Simulation summary

* zirconium ditelluride in Fd-3m: r2SCAN+D4 bulk modulus B 33 GPa
* 1T-ZrS2 in P-3m1: r2SCAN+rVV10 bulk modulus B 38 GPa [measured: bulk modulus = 32.7 GPa (powder, synchrotron XRD without pressure medium)]